DFT results

Task: estimate the PBE result for B1 PbSe (remark: of the electrons alone, at long wavelengths).
Answer: RI 4.49 and optical birefringence 0.000
In the lab, it shows a refractive index of 4.54 (NaCl-type, at 6000 nm).

Q: What does PBE+U give for tetragonal scheelite BiVO4 [I41/a] (remark: of the electrons alone, at long wavelengths)?
A: The RI is 2.63 and the optical birefringence is 0.209.
Experiment gives BiVO4 (phase not stated) a refractive index of 2.45 (at 670 nm, mean index).

Task: estimate the r2SCAN+D3 result for K₂Mo₂O₇ [P1̄] (remark: of the electrons alone, at long wavelengths).
Answer: RI 1.79 and optical birefringence 0.225

Task: estimate the revPBE+D3 result for gamma-CuI [F-43m] (remark: of the electrons alone, at long wavelengths).
Answer: RI 2.52 and optical birefringence 0.000
In experiments on CuI (F-43m), the refractive index is 2.346 (cubic, at 589 nm).

Q: What does r2SCANh give for Ba2YTaO6 [Fm-3m] (remark: of the electrons alone, at long wavelengths)?
A: The RI is 2.02 and the optical birefringence is 0.000.

Task: estimate the HSE06 result for rock salt MgO (remark: of the electrons alone, at long wavelengths).
Answer: RI 1.72 and optical birefringence 0.000
Experimentally, it has a refractive index of 1.66 (periclase, at 4300 nm).

Q: What does HSE06+D3 give for Ba₃NiTa₂O₉ [P3̄m1] (remark: of the electrons alone, at long wavelengths)?
A: The RI is 2.09 and the optical birefringence is 0.0121.

Task: estimate the BLYP result for zincochromite (ZnCr₂O₄) (remark: of the electrons alone, at long wavelengths).
Answer: RI 2.44 and optical birefringence 0.000

Task: estimate the r²SCAN result for Be3Al2Si6O18 [P6/mcc] (on the r2SCAN+D4 structure) (remark: of the electrons alone, at long wavelengths).
Answer: RI 1.56 and optical birefringence 0.00161
Experimentally, it has a refractive index of 1.575 (beryl, single crystal, at 589 nm, mean index, emerald variety) and a size of the birefringence of 0.006 (beryl, at 589 nm, uniaxial negative).

Q: What does r2SCAN0 give for double perovskite Ca₂AlNbO₆ (remark: of the electrons alone, at long wavelengths)?
A: The RI is 1.95 and the optical birefringence is 0.0115.

Q: What does r2SCAN+rVV10 with independent particles and G0W0's gap, at 589 nm give for paraelectric SbSI [Pnma] (r2SCAN+rVV10 optimized structure)?
A: The RI is 3.47 and the optical birefringence is 0.889.
Experiment gives SbSI (phase not stated) a refractive index of 3.8 (greatest principal value).

Task: estimate the r²SCAN result for corundum-type Mg₄Ta₂O₉ (r2SCAN+rVV10 optimized structure) (remark: of the electrons alone, at long wavelengths).
Answer: RI 1.90 and optical birefringence 0.0200

Q: What does revPBE+D3 give for rock-salt RbI [Fm-3m] (remark: of the electrons alone, at long wavelengths)?
A: The RI is 1.65 and the optical birefringence is 0.000.
Experimentally, RbI (Fm-3m) has a refractive index of 1.647 (single crystal, at 589 nm, 298 K).

Q: What does r2SCANh give for cubic diamond (C) (remark: of the electrons alone, at long wavelengths)?
A: The RI is 2.38 and the optical birefringence is 0.000.
Measurements on C (Fd-3m) find a refractive index of 2.42 (diamond, average index). Measurements on C (graphite, P63/mmc) find a size of the birefringence of 0.5 (single crystal).

Q: What does RPBE give for NiWO4 [P2/c] (remark: of the electrons alone, at long wavelengths)?
A: The RI is 2.76 and the optical birefringence is 0.167.

Q: What does r2SCAN with independent particles and G0W0's gap, at long wavelengths give for tetragonal KN₃ (r2SCAN-optimized structure)?
A: The RI is 1.62 and the optical birefringence is 0.323.
When it is measured, the size of the birefringence is 0.14 (at 589 nm, approximate value).

Q: What does PBE+D3 give for BaTe4O9 [C2/c] (remark: of the electrons alone, at long wavelengths)?
A: The RI is 2.14 and the optical birefringence is 0.193.

Task: estimate the PBE+D3 result for zinc blende BP (remark: of the electrons alone, at long wavelengths).
Answer: RI 3.02 and optical birefringence 0.000
Measurements on it find a refractive index of 3.

Task: estimate the B3LYP result for BaNd₂Ti₃O₁₀ [P2₁/m] (remark: it relaxed far from the starting structure; of the electrons alone, at long wavelengths).
Answer: RI 2.12 and optical birefringence 0.0720

Q: What does HSE06 give for anglesite (PbSO4) [Pnma] (remark: of the electrons alone, at long wavelengths)?
A: The RI is 1.81 and the optical birefringence is 0.0223.
In experiments on it, the refractive index is 1.85 (orthorhombic, at 589 nm) and the size of the birefringence is 0.017 (anglesite, single crystal, at 589 nm).

Q: What does RPBE give for rock-salt BaS [Fm-3m] (remark: of the electrons alone, at long wavelengths)?
A: The RI is 2.13 and the optical birefringence is 0.000.
Experimentally, BaS (Fm-3m) has a refractive index of 2.16 (at 590 nm).

Q: What does HSE06 give for orthorhombic CuGeO3 [Pmma] (on the r2SCAN+D3 structure) (remark: on the structure from r²SCAN+D3, of the electrons alone, at long wavelengths)?
A: The RI is 1.86 and the optical birefringence is 0.151.

Task: estimate the PBEsol result for diopside (CaMgSi₂O₆) [C2/c] (remark: of the electrons alone, at long wavelengths).
Answer: RI 1.75 and optical birefringence 0.0410
As measured, it has a refractive index of 1.67 (diopside, at 589 nm, single listed index) and a size of the birefringence of 0.029 (diopside, single crystal, natural gem material).

Task: estimate the PBE+U result for corundum-type Co₄Nb₂O₉ (remark: of the electrons alone, at long wavelengths).
Answer: RI 2.40 and optical birefringence 0.107

Q: What does r2SCAN+U with independent particles and G0W0's gap, at long wavelengths give for perovskite KCoF₃ [Pm3̄m] (structure optimized with r2SCAN+U)?
A: The RI is 1.48 and the optical birefringence is 0.00210.
Experiment gives KCoF3 (Pm-3m) a refractive index of 1.468 (powder, at 589 nm, grain immersion).

Q: What does r2SCANh give for cubic spinel ZnGa₂O₄ (remark: of the electrons alone, at long wavelengths)?
A: The RI is 1.91 and the optical birefringence is 0.000.
In experiments on ZnGa2O4 (Fd-3m), the refractive index is 1.91 (spectroscopic ellipsometry).

Q: What does RPBE give for rock-salt SrSe [Fm-3m] (remark: of the electrons alone, at long wavelengths)?
A: The RI is 2.23 and the optical birefringence is 0.000.
As measured, it has a refractive index of 2.22 (at 589 nm).

Q: What does PBEsol give for cubic CeO₂ (remark: of the electrons alone, at long wavelengths)?
A: The RI is 2.79 and the optical birefringence is 0.000.
Measurements on it find a refractive index of 2.18 (at 550 nm).

Task: estimate the PBEsol result for Ba3MgNb2O9 [P-3m1] (remark: of the electrons alone, at long wavelengths).
Answer: RI 2.22 and optical birefringence 0.0379

Task: estimate the HSE06 result for zinc blende AlAs [F4̄3m] (r2SCAN-optimized structure) (remark: on the structure from r²SCAN, of the electrons alone, at long wavelengths).
Answer: RI 2.86 and optical birefringence 0.000
In experiments on AlAs (F-43m), the refractive index is 3.178 (zincblende, 300 K).

Task: estimate the HSE06 result for zinc blende CdTe [F4̄3m] (r2SCAN+rVV10 optimized structure) (remark: on the structure from r²SCAN+rVV10, of the electrons alone, at long wavelengths).
Answer: RI 2.65 and optical birefringence 0.000
When it is measured, the refractive index is 2.84 (single crystal, infrared).

Q: What does r2SCAN0 give for rock salt SrS (remark: of the electrons alone, at long wavelengths)?
A: The RI is 2.00 and the optical birefringence is 0.000.
Measurements on it find a refractive index of 2.107 (at 589 nm, tabulated sodium D-line value).